Computed values

ordered In₀.₅Al₀.₅P₀.₅As₀.₅ in P3m1, #156 (-0.5% biaxial strain in the (0001) plane) was studied in GW (G0W0 from PBE), where its computed Eg^dir equals 1.965 eV.

Within rVV10, ordered Ba₀.₅Sr₀.₅ZrO₃ in P4/mmm, #123 (+1.5% biaxial strain in the (001) plane, other dimensions held) is found to have a computed Eg^dir of 3.434 eV.

ordered W₀.₅Mo₀.₅O₂ in Cm, #8 (at 3 GPa) was studied in rev-vdW-DF2, where its computed Eg^dir equals 1.308 eV.

delafossite CuRhO2 in R-3m was studied in GGA-PBEsol, where its computed Eg^dir equals 0.896 eV.

When InBiS3 (Pnma) is measured, the band gap is 1.3 eV (film, 500 nm, optical absorption). Within GGA-PBEsol, InBiS₃ in P2₁/m, #11 is found to have a computed Eg^dir of 1.489 eV.

In experiments on unstrained SiO2 (P42/mnm), the optical gap is 8.75 eV (single crystal, 290 K, optical absorption threshold). alpha-quartz SiO2 in P3221 (+2% uniaxial strain along [11-20]) was studied in GGA-PBE, where its computed Eg^dir equals 6.069 eV.

Zn2SSe in P3m1 (+0.75% uniaxial strain along [11-20]) was studied in HSE06@PBE, where its computed Eg^dir equals 2.363 eV.

Experiment gives Ga0.75Al0.25N (alloy, P63mc) a band gap of 3.95 eV (film, 106 nm, 300 K, spectroscopic ellipsometry). Within GGA-PBE, ordered Ga₀.₇₅Al₀.₂₅N in P3m1, #156 is found to have a computed Eg^dir of 2.143 eV.